Computed values

1. Mg4SnSiO8 (F-43m): DFT-HSE06 computed band gap 5.0 eV
2. zinc-blende AlAs (F-43m), (110) slab, 10.1 Å film: DFT-r2SCAN computed band gap 1.2 eV; vs experiment: bulk AlAs (F-43m): band gap 2.2 eV (0 K)
3. PtAgPb (Imma): DFT-PBE computed band gap 0.0 eV
4. NbVO5 (Cm), (010) slab, 5.5 Å film: HSE03 computed band gap 2.9 eV
5. RhPtAl2 (P4/mmm), (110) slab, 11.0 Å film: DFT (LDA) computed band gap 0.0 eV
6. Ru5Ni (Pmn21), (100) slab, 5.4 Å film: DFT-PBE computed band gap 0.0 eV
7. ordered In0.6Ga0.4P (Imm2): DFT-PBE computed band gap 0.7 eV
8. InSn (P63/mmc): DFT-PBE computed band gap 0.0 eV; vs experiment: InSn (phase not stated): band gap 0 eV (a metal, no gap)
9. SnO (Pmn21), sheet, 3 layers: PBE0@PBE computed band gap 3.2 eV; vs experiment: SnO (P4/nmm): optical gap 4.2 eV (nanostructure, 1 layer, electron energy-loss onset)
10. CdZn3O4 (Amm2): DFT-PBEsol computed band gap 0.3 eV; vs experiment: CdZn3O4 (alloy, P63mc): band gap 2.46 eV (film, near-band-edge luminescence)
11. SnSeTe (P3m1), (11-20) slab, 4.1 Å film: DFT-PBE computed band gap 0.0 eV
12. SrMgScCd (P4mm), (110) slab, 5.2 Å film: DFT (LDA) computed band gap 0.0 eV
13. orthorhombic tridymite (SiO2) (C2221), (110) slab, 8.7 Å film: HSE06@PBE computed band gap 7.0 eV; vs experiment: bulk SiO2 (quartz, P3121): band gap 9.0 eV (approximate)
14. GeBiSbTe4 (R3m), two-dimensional crystal, 1 layer: DFT (LDA) computed band gap 0.4 eV; vs experiment: bulk GeBiSbTe4 (trigonal, R-3m): band gap 0.2 eV
15. CsCdBr3 (P63/mmc), (10-10) surface, 19.8 Å film: PBE0@PBE computed band gap 4.9 eV; vs experiment: bulk CsCdBr3 (P63/mmc): optical gap 4.1 eV (experimental value quoted from earlier work)
16. SnGe3AsS2Cl (Pm): HSE06@PBE computed band gap 0.8 eV
17. TiTaNbMo3 (Cmm2): DFT-PBE computed band gap 0.0 eV
18. Ba2SrHf3O9 (Cmmm): mBJ computed band gap 5.1 eV
19. rock-salt NaBr, (001) slab, 8.9 Å film: DFT-r2SCAN computed band gap 5.1 eV; vs experiment: bulk NaBr (Fm-3m): band gap 7.1 eV
20. W2MoSi3Ge3 (C2): DFT-HSE06 computed band gap 0.2 eV
21. Na2HgO2 (I4/mmm), (110) slab, 9.8 Å film: PBE0@PBE computed band gap 4.2 eV
22. HfSnTeSSe2 (P1): PBE0 computed band gap 2.1 eV
23. InAl2P3 (P3m1): HSE06@PBE computed band gap 2.0 eV
24. Mg2Cu3Ag (R-3m): DFT (LDA) computed band gap 0.0 eV